crystal & symmetry & case & functional & volume per atom [Å3/atom] & lab value \\
\hline
AgInS2 & R-3m & - & PBE+D3(BJ) & 19.6 & volume 19.76 Å³/atom (diffraction) \\
ordered Mg$_{0.5}$Zn$_{0.5}$O & #156 & P = 4 GPa & PW91 & 11.9 & - \\
PdPtZn$_2$ & #123 & - & DFT (PBE) & 14.5 & - \\
La3Ag & P63/mmc & at 2 GPa & DFT (PBEsol) & 27.6 & - \\
CHfNZr & #10 & -1% [001] uniaxial strain & DFT (PBEsol) & 12.0 & - \\
Al$_4$HgNi & #166 & ε$_{biax}$ = -3% in the (0001) plane & MACE-MPA-0 (machine-learned potential) & 17.2 & - \\
WSSe & P-3m1 & - & vdW-DF-cx & 19.3 & - \\
Si2GeSn & P3m1 & - & GFN1-xTB (tight binding) & 25.1 & - \\
ordered Sn$_{0.5}$Si$_{0.5}$O$_2$ & #65 & - & LDA+U & 9.7 & - \\
wurtzite BP & P63mc & - & PBE+D4 & 11.4 & BP (F-43m): volume 11.68 Å³/atom (diffraction) \\
B$_5$C$_2$CrPr$_3$ & #63 & - & DFT (PBE) & 13.1 & - \\
InCrBr3 & P21/c & -0.5% biaxial strain in the (001) plane & rev-vdW-DF2 & 28.1 & - \\
α-cristobalite silicon(IV) oxide & - & ε$_{biax}$ = +0.75% in the (001) plane & PET-OMAD-S (machine-learned potential) & 15.1 & unstrained SiO2 (P41212): volume 14.35 Å³/atom (diffraction) \\
CuAu-ordered In$_{0.5}$Ga$_{0.5}$P & #115 & - & DFT (PBEsol) & 22.6 & - \\
O$_4$TiV & #65 & ε$_{biax}$ = +1.6% in the (100) plane & DFT (PBEsol) & 10.3 & - \\
Al3In & Pm-3m & - & DFT (r2SCAN) & 18.4 & - \\
alpha-titanium & #194 & - & DFT (r2SCAN) & 17.3 & volume 17.66 Å³/atom (diffraction) \\
c-titanium disulphide & - & - & DFT-LDA & 17.9 & TiS2 (C2/m): volume 39.12 Å³/atom (diffraction) \\
CGe$_2$Si$_3$ & #8 & - & PET-OMat-S (machine-learned potential) & 17.4 & - \\
HfTiC2 & C2/m & +2.4% biaxial strain in the (100) plane & DFT (PBEsol) & 11.5 & - \\
Bi2Sb2S3Te3 & R3m & - & SevenNet-0+D3(BJ) (machine-learned potential) & 28.4 & - \\
body-centered tetragonal zinc monoxide & - & -2.25% [100] uniaxial strain & vdW-DF2 & 13.5 & unstrained ZnO (P63mc): volume 11.90 Å³/atom (293 K, diffraction) \\
cubic SrVO3 & Pm-3m & no spin & DFT-LDA & 10.8 & SrVO3 (Pm-3m): volume 11.33 Å³/atom (diffraction) \\
CdHgTe2 & P3m1 & +2% biaxial strain in the (0001) plane & PET-OMat-S+D3(BJ) (machine-learned potential) & 35.8 & - \\
ordered Zr$_{0.5}$Ti$_{0.5}$N & #5 & - & PET-OMat-S (machine-learned potential) & 11.0 & - \\
C$_2$HfNb & #166 & - & DFT (PBEsol) & 11.6 & - \\
half-Heusler yttrium platinum antimonide & - & - & DFT (PBEsol) & 23.2 & volume 23.05 Å³/atom (diffraction) \\
HgGeO₃ & #155 & - & PET-OMat-S (machine-learned potential) & 12.3 & - \\
AuNiSi$_4$ & #123 & P = 3 GPa & DFT (PBEsol) & 15.0 & - \\
Ni$_3$Sb$_2$Sn$_2$ & #12 & ε$_{biax}$ = +2% in the (100) plane & optB88-vdW & 19.5 & - \\
cubic SrTiO3 & Pm-3m & - & DFT (r2SCAN) & 12.0 & volume 11.85 Å³/atom (diffraction) \\
NbO$_8$RuV$_2$ & #8 & - & DFT (PBEsol) & 12.0 & - \\